Computed values

With PBEsol, we obtain for ScSi2 [Cmcm] a bulk modulus K of 100 GPa.

With HSE06, we obtain for LiCu3ZrTe4 [P-43m] (applied [001]–[110] shear of +3.6%) a theoretical bandgap of 2.16 eV.

Calculations on U4Ir4TlIn [P4/m] (+0.75% (001) biaxial strain) with PBEsol yield a near-Fermi-level density of states (DOS, window half-width ≈ 0.2 eV) of 1.993 states/eV per atom, a spin polarization near the Fermi level of 42.17 %, a largest on-site spin moment of 0.632 μB, an elastic strain energy of 1.142 meV/atom and a ⟨σ∥⟩ (tension positive) of 1.277 GPa.

With PBEsol, we obtain for Cs8SeSTe2 [P2/m] an average volume per atom of 50.9 A^3/atom.

Calculations on C6H16Al2Cl4N2 [P-1] with HISS yield a theoretical bandgap of 7.72 eV.

With HSE12, we obtain for Mo2Co3Pt2Ni [I-4m2] a near-Fermi-level density of states (DOS, window half-width ≈ 0.2 eV) of 0.399 states/eV per atom, a spin polarization near the Fermi level of 29.31 % and a largest on-site spin moment of 2.083 μB.

With r²SCAN, we obtain for zircon-type HfSiO4 (under uniaxial strain of +0.5% in the [001] direction) an elastic strain energy of 0.291 meV/atom and a uniaxial stress (tension positive) of 2.011 GPa.

Calculations on FeCo8 [I4/mmm] (under uniaxial strain of +1.6% in the [100] direction) with rMS-RPBEl yield a near-Fermi-level density of states (DOS, window half-width ≈ 0.2 eV) of 0.692 states/eV per atom, a spin polarization near the Fermi level of -61.22 % and a largest on-site spin moment of 2.699 μB.

Calculations on Ge2SSe [Pmn21] with r2SCAN+rVV10 (remark: doubtful) yield an electron effective mass m* of 0.31 m₀.

With PBEsol+SOC, we obtain for AgNiS2 [P63/mmc] (+2.25% biaxial strain in the (0001) plane, other dimensions held) a near-Fermi-level density of states (DOS, window half-width ≈ 0.2 eV) of 0.692 states/eV per atom.

Calculations on alpha-Pt2Si (+3.6% (100) biaxial strain) with PBEsol yield a near-Fermi-level density of states (DOS, window half-width ≈ 0.2 eV) of 0.255 states/eV per atom, a mean magnitude of the group velocity on the Fermi surface of 10.93 10⁵ m/s, an elastic strain energy of 23.61 meV/atom and a ⟨σ∥⟩ (tension positive) of 6.229 GPa.

Calculations on gamma-TiAl [P4/mmm] with PBEsol (remark: without LO-TO splitting) yield a maximum zone-center phonon frequency (no LO-TO splitting) of 311 cm-1.

Calculations on In2GaN3 [Immm] with r²SCAN yield a theoretical bandgap of 0.75 eV.

Calculations on HgZnO2 [R-3m] (-0.8% (10-10) biaxial strain) with SCAN (remark: doubtful: a label or description may not fit the structure that was computed) yield an electron effective mass m* of 0.37 m₀.

With PBEsol, we obtain for Ir12Co2Ni [I4/m] (+1.6% (001) biaxial strain) an average volume per atom of 13.6 A^3/atom.

Calculations on ScTaN2O [P4mm] with WC yield an electron effective mass m* of 0.30 m₀.

With HSE06, we obtain for Pd5Al [Cmmm] a theoretical bandgap of 0.00 eV.

Calculations on BaBi2PdO5 [P4/mbm] with HSE06 yield a theoretical bandgap of 2.63 eV.

Calculations on Ti4InN2S [P-6m2] (+2.4% biaxial strain in the (11-20) plane) with PBEsol yield a near-Fermi-level density of states (DOS, window half-width ≈ 0.2 eV) of 0.527 states/eV per atom, an elastic strain energy of 15.52 meV/atom and a ⟨σ∥⟩ (tension positive) of 7.666 GPa.

With SevenNet-l3i5 (machine-learned potential), we obtain for CrPt7 [I4/mmm] (under uniaxial strain of +3% in the [001] direction) an elastic strain energy of 5.985 meV/atom and a uniaxial stress (tension positive) of 4.251 GPa.

Calculations on Nb2AlC [P63/mmc] (cell parameters taken from Zr2AlC) with r²SCAN yield a near-Fermi-level density of states (DOS, window half-width ≈ 0.2 eV) of 0.476 states/eV per atom, a VRH shear modulus G of 74.04 GPa, a Hill-averaged Young's modulus of 162.2 GPa, an elastic modulus C11 of 166.2 GPa, an elastic modulus C12 of 5.98 GPa and an elastic modulus C13 of 28.88 GPa. In experiments on unstrained Nb2AlC (P63/mmc), the shear modulus is 117 GPa and the Young's modulus is 286 GPa (polycrystal, ultrasonic speeds of sound).

With PET-OMAD-S (machine-learned potential), we obtain for Ge7STe6 [R-3m] an elastic modulus C44 of 52.84 GPa, a VRH Poisson's ratio of 0.260, a polycrystalline longitudinal elastic wave velocity vl of 3.879 km/s, an aggregate shear-wave velocity VS of 2.209 km/s and a Debye characteristic temperature from elastic data of 251.2 K.

With PBEsol, we obtain for LaCN2Cl [P21/m] (-1.2% (001) biaxial strain) a unit-cell parameter a of 5.244 Å, a lattice parameter b of 3.937 Å, a c of 7.543 Å, a density of 4.652 g/cm^3, an average nearest-neighbor distance ⟨dNN⟩ of 1.837 Å and a minimum first-shell coordination distance d_min of Cl of 3.006 Å. Measurements on LaCN2Cl (P21/m) find a = 5.33, b = 4.03, c = 7.545 Å (single crystal, 293 K, single-crystal X-ray diffraction, on the paper's own axes).

Calculations on Ag2CaCl4 [C2/m] (cell parameters taken from Ag2CaBr4) with GFN1-xTB (tight binding) yield a Debye characteristic temperature from elastic data of 156.7 K.

Calculations on Mg3MnO4 [Pmmm] with PBEsol yield a VRH shear modulus G of 99.85 GPa, a Hill-averaged Young's modulus of 247.7 GPa, a largest on-site spin moment of 4.142 μB, a VRH Poisson's ratio of 0.240, a polycrystalline longitudinal elastic wave velocity vl of 8.424 km/s and an aggregate shear-wave velocity VS of 4.927 km/s.

With PBEsol+DMFT, we obtain for LaGeNbO6 [P-31c] a largest local d moment surviving at long times in the paramagnet of 0.024 μB and a maximum equal-time d-shell moment of 1.343 μB.

Calculations on ScZrTaO6 [P42nm] with SCAN yield an electron effective mass m* of 1.48 m₀.

With r²SCAN, we obtain for Mg2CuAu3Zn10 [Cm] an average volume per atom of 15.5 A^3/atom.

Calculations on C3H5AuFN [P21/m] with r2SCAN+D3(BJ) yield a hole conductivity effective mass (directional harmonic mean) of 2.134 m₀.

Calculations on FeGe2F6 [P-1] (-3% biaxial strain in the (001) plane, other dimensions held) with r2SCAN+rVV10 yield a net magnetic moment μ of 0.44 Bohr magnetons per atom.

With PBEsol, we obtain for Ag15P4S16Cl3 [I-43d] (-3% biaxial strain in the (110) plane) (remark: doubtful: the cells may differ in a second way, such as a distortion that only some of them made, so their differences needn't come from the stated change) an elastic strain energy of 1.407 meV/atom and a ⟨σ∥⟩ (tension positive) of -1.125 GPa.

Calculations on Ga4Al2P3As3 [Pm] (under uniaxial strain of +2.4% in the [100] direction) with rev-vdW-DF2 (remark: doubtful) yield an electron effective mass m* of 0.18 m₀.